r²SCAN predicts that monoclinic NpAu2Ge2 (C2/m) has a cell volume per atom of 20.5 Å³ per atom.
PBE0 gives NaCl-type CsF a cell volume per atom of 27.9 Å³ per atom. When it is measured, the volume is 27.11 Å³/atom (diffraction).
r²SCAN predicts that Mn5FeC3 (Cm) has a net spin moment of 1.65 Bohr magnetons per atom.
r²SCAN gives tetragonal K2AgPdF6 (I4/m) a largest site-resolved magnetic moment of 0.77 μB, a magnetization of 0.07 T, a magnitude of the spin polarisation of the Fermi-level density of states of 100 % and a ferromagnetic stabilization energy relative to the lowest competing magnetic order of 8 meV per magnetic atom.
r²SCAN gives orthorhombic LaMgAl2 (Cmcm) a heat of formation of -0.32 eV atom⁻¹.
r2SCAN+U predicts that spinel Co2TiO4 (Fd-3m) has a net spin moment of 0.86 Bohr magnetons per atom.
r2SCAN+rVV10 predicts that orthorhombic Cs3BaMg2Bi3 (Pmmn) has a heat of formation of -0.68 eV atom⁻¹.
r²SCAN predicts that tetragonal HoRhCuSi2 (I-4m2) has a heat of formation of -0.85 eV atom⁻¹.
r²SCAN gives hexagonal Rh3Pd3Sn2Ge (P-62m) a cell volume per atom of 16.1 Å³ per atom.
r²SCAN predicts that trigonal HgPd2Se3 (P-3m1) has a ρ of 8.50 g cm⁻³ and a DOS(E_F) of 0.138 per eV per atom.
r2SCAN+rVV10 predicts that rhombohedral CdFeBr4 (R-3m) has a largest site-resolved magnetic moment of 3.58 μB and a magnetization of 0.00 T.
PBE gives monoclinic NaAsS2 (C2/c) a heat of formation of -0.61 eV atom⁻¹.
r2SCAN+rVV10 predicts that orthorhombic KNaZnGe (Pmmn) has a heat of formation of -0.16 eV atom⁻¹.
r2SCAN+rVV10 gives tetragonal Rb2VBr4Cl2 (I4/mmm) a heat of formation of -1.63 eV atom⁻¹.
r²SCAN predicts that hexagonal UAl3C3 (P6_3/mmc) (remark: the magnetic order is undecided) has a largest site-resolved magnetic moment of 1.93 μB, a magnetization of 0.00 T, a magnitude of the spin polarisation of the Fermi-level density of states of 0.0 % and a ferromagnetic stabilization energy relative to the lowest competing magnetic order of -1 meV per magnetic atom.
r²SCAN predicts that tetragonal Li2CN2 (P4_2/mnm) has a cell volume per atom of 10.7 Å³ per atom. In experiments on Li2CN2 (I4/mmm), the volume is 11.78 Å³/atom (diffraction).